{"formula": "TiTaGe₂Si₂", "sg": "F222, orthorhombic", "case": "(110) surface plane, thickness t = 6.3 Å", "xc": "PBEsol", "N(E) within ~0.2 eV of EF [states/eV per atom]": 0.533}
{"formula": "ordered Ge₂.₅Si₀.₅N₄", "sg": "I-4, tetragonal", "case": "neutral Cuᵢ center, 28-atom cell, chemical potentials of the pure elements", "xc": "PBE", "remark": "doubtful: it includes the strain energy of another functional's geometry", "formation energy [eV]": 6.13}
{"formula": "YAgO2", "sg": "P63/mmc", "case": "Cl substituting for O, 1 in 16", "xc": "PBEsol0", "remark": "doubtful", "net spin magnetization integrated over the cell [μ_B]": 0.500, "maximum local spin moment [μ_B]": 0.099}
{"formula": "SrCu₂Sb₂", "sg": "P4/nmm, tetragonal", "case": "Au_Cu center (5-fold site), 12.5% Au doping", "xc": "PBE", "remark": "doubtful: the k-mesh, or the interpolation on it, may be too coarse", "N(E) within ~0.4 eV of EF [states/eV per atom]": 0.258}
{"formula": "MoSeTe", "sg": "P6₃mc, hexagonal", "xc": "optB88-vdW", "mh* (harmonic average over directions) [m₀]": 1.091}
{"formula": "SnGe2SeTe2", "sg": "P3m1", "case": "(11-20) surface, 8.4 Å film", "xc": "r²SCAN", "electron affinity (EA) [eV]": 4.05}
{"formula": "IrCu", "sg": "R-3m, rhombohedral", "case": "(11-20) surface plane, thickness t = 6.7 Å", "xc": "PET-OMAD-S (machine-learned potential)", "surface energy γ [J/m2]": 2.63}
{"formula": "TaSSe", "sg": "R3m, rhombohedral", "case": "sheet, layer number N = 1", "xc": "PBE+D3(BJ)", "remark": "doubtful", "work function Φ [eV]": 5.71}
{"formula": "LiZnSb (lithium zinc antimonide)", "sg": "Cmc2₁, orthorhombic", "case": "neutral V_Sb center, simulation box of 24 atoms", "xc": "LDA", "average nearest-neighbor outward relaxation at the defect site [Å]": -0.149, "max. displacement of host atoms [Å]": 0.530}
{"formula": "BaCoF₄", "sg": "Cmc2₁, orthorhombic", "case": "neutral Cuᵢ center, simulation box of 24 atoms", "xc": "PBE", "max. displacement of host atoms [Å]": 1.233}
{"formula": "delafossite LaCuO2", "sg": "R-3m", "xc": "PBEsol", "length of lattice vector a [Å]": 3.823, "c-axis lattice parameter [Å]": 16.87, "D_calc [g/cc]": 5.470, "⟨dNN⟩ [Å]": 1.960, "closest atom–atom distance [Å]": 1.805, "experiment": "a = 3.83, c = 17.1 Å (diffraction)"}
{"formula": "BaNi₂As₂", "sg": "C2/m, monoclinic", "case": "(001) surface plane, thickness t = 11.9 Å", "xc": "PBE", "⟨dNN⟩ [Å]": 2.518, "separation of the film's two opposite outermost atomic planes [Å]": 10.82, "closest atom–atom distance [Å]": 2.289}
{"formula": "HfNbCN", "sg": "R3m, rhombohedral", "case": "O_C center, 1 out of 7", "xc": "PBEsol", "N(E) within ~0.4 eV of EF [states/eV per atom]": 0.345}
{"formula": "TiFe", "case": "(110) film, thickness of about 8 Å, with substitution of the outermost Fe by Co", "xc": "r²SCAN", "work function Φ [eV]": 4.47}
{"formula": "Ba₂NbRuO₆", "sg": "Fm-3m, cubic", "xc": "HSE06", "maximum local spin moment [μ_B]": 0.669}
{"formula": "2H-WSSe", "sg": "P63mc", "case": "sheet, 1 layer", "xc": "LDA", "remark": "doubtful", "electron affinity (EA) [eV]": 3.33}
{"formula": "α-MoB2", "sg": "P6/mmm", "case": "(10-11) surface, 8.2 Å film", "xc": "r²SCAN", "work function Φ [eV]": 4.92}
{"formula": "Ta₂NbWO₈", "sg": "Pmmm, orthorhombic", "xc": "r²SCAN", "N(E) within ~0.4 eV of EF [states/eV per atom]": 0.398}
{"formula": "Co₃Pt", "sg": "Pm-3m, cubic", "xc": "PBEsol", "volume [Å3/atom]": 11.7}
{"formula": "ordered Hf₀.₅Zr₀.₅O₂", "sg": "P2₁, monoclinic", "case": "(100) surface plane, thickness t = 5.1 Å", "xc": "PBE", "⟨dNN⟩ [Å]": 2.005, "separation of the film's two opposite outermost atomic planes [Å]": 4.236, "closest atom–atom distance [Å]": 1.936}
{"formula": "YSc₄N₅", "sg": "I4/mmm, tetragonal", "xc": "PW91", "N(E) within ~0.2 eV of EF [states/eV per atom]": 0.024}
{"formula": "ZnSiN₂ (zinc silicon nitride)", "sg": "R3m, rhombohedral", "case": "(11-20) surface plane, thickness t = 4.6 Å", "xc": "PBE", "surface energy γ [J/m2]": 1.27}
{"formula": "L12 LaPd₃", "sg": "Pm-3m, cubic", "case": "(111) surface plane, thickness t = 9.6 Å", "xc": "rev-vdW-DF2", "N(E) within ~0.2 eV of EF [states/eV per atom]": 0.358}
{"formula": "rock-salt AgCl", "sg": "Fm-3m", "case": "(110) surface, 11.9 Å film", "xc": "HSE06", "VBM depth below vacuum [eV]": 6.74, "experiment": "AgCl (Fm-3m): ionisation energy = 6 eV (photoemission threshold)"}